GeAsSe (Pnna) / rVV10 / volume: 27 A^3/atom [experimental value: volume = 24.94 Å³/atom (diffraction)]